Hg substituting for Au in LiAuP2 in C2/m (1 in 12) was studied in DFT-LDA (remark: doubtful: it includes the strain energy of another functional's geometry), where its substitution energy equals 0.29 eV.
Within MGGAC, a neutral carbon interstitial (Cᵢ) in C2 In1 S1 Zr4 in P6̄m2 (supercell of 32 atoms) (remark: doubtful: the average over energy may be far from the value at the Fermi level itself, and can even change the other way) is found to have a DOS near EF (about ±0.4 eV) of 0.330 states/eV per atom.
RuCo2Cu4Au2 in Immm was studied in DFT (PBEsol), where its total magnetic moment per atom equals 0.54 Bohr magnetons per atom.
Within r2SCAN+D3(BJ)+SOC, Ca1 P1 Pt1 in P6̄m2 is found to have a DOS near EF (about ±0.2 eV) of 0.409 states/eV per atom and a mean magnitude of the group velocity on the Fermi surface of 6.758 10⁵ m/s.
Within DFT (PBEsol), a neutral Sc vacancy (site 2 of 3) in Sc6InAlN8 in P-42m (32-atom cell) (remark: doubtful) is found to have a largest atomic spin magnetic moment of 0.017 μ_B.
As measured, bulk As1 P1 (alloy, Cmce) has a band gap of 0.23 eV (FTIR absorption). A two-dimensional (2D) nanosheet of As1 P1 in P3m1 (2-layer-thick film) was studied in r2SCAN+D3(BJ), where its calculated energy gap equals 1.22 eV.
Within r2SCAN meta-GGA, Ag3 Ca1 Sr2 in P3̄m1 is found to have a V/N of 28.1 A^3/atom.
Within DFT (PBEsol), Ir substituting for V in Zn3V2O8 in Cmce (1 in 4) is found to have a substitution energy of 8.54 eV.
A neutral Cr interstitial in RbScCr2O8 in C2/m (36-atom cell, from the pure elements) was studied in HSE06 hybrid DFT (remark: doubtful: the cell isn't fully relaxed), where its E_f equals -1.61 eV.
A (110)-oriented surface of In1 Sn2 Zr1 in P4/mmm (10.9 Å slab) was studied in mBEEF, where its DOS near EF (about ±0.2 eV) equals 0.546 states/eV per atom.
Within r2SCAN meta-GGA, the (110) surface of MgZrPtAg in F-43m (9.3 Å film) is found to have a surface energy σ of 1.31 J m⁻².
A (001)-oriented surface of Ag2 Pd1 in I4/mmm (5.9 Å slab) was studied in r2SCAN meta-GGA, where its average nearest-neighbour interatomic distance equals 2.793 Å, its extent of the slab's atomic coordinates along the surface normal equals 3.830 Å and its shortest nearest-neighbor distance equals 2.793 Å.